Na2AcLuS4 [P2/m] was studied in PBEsol (remark: doubtful), where its effective mass of electrons equals 0.52 m_e.

Within PBEsol0, Al7P6As [R3m] is found to have a computed E_g of 2.55 eV.

AlN [Fm-3m] (-1.2% biaxial strain in the (001) plane) was studied in HISS, where its computed E_g equals 6.92 eV. Measurements on unstrained AlN (phase not stated) find a band gap of 6.2 eV (298 K, second group's measurement, ±0.1 eV, optical absorption).

Within PBEsol, scheelite-type SrMoO4 (-0.75% isotropic strain within the (001) plane) (remark: without LO-TO splitting) is found to have a highest-frequency Γ mode without LO–TO splitting of 890 cm-1. In experiments on unstrained SrMoO4 (I41/a), the highest zone-centre phonon is 886 cm⁻¹ (powder, FT-Raman).

Cd2Zn2SeTe3 [P-4m2] was studied in PBEsol (remark: without LO-TO splitting), where its highest-frequency Γ mode without LO–TO splitting equals 193 cm-1.

Within rVV10, InSbSSe2 [P3m1] is found to have an atomic volume of 26.5 Å^3/atom.

ScCoNiB2 [I-4m2] was studied in AM05, where its atomic volume equals 9.9 Å^3/atom.

Within CHGNet 0.3.0 (machine-learned potential), FeCo2Sb [I4/mmm] (-1% isotropic strain within the (001) plane) is found to have an energy relative to the unstrained structure of 0.471 meV/atom and a mean biaxial stress (tension positive) of -0.458 GPa.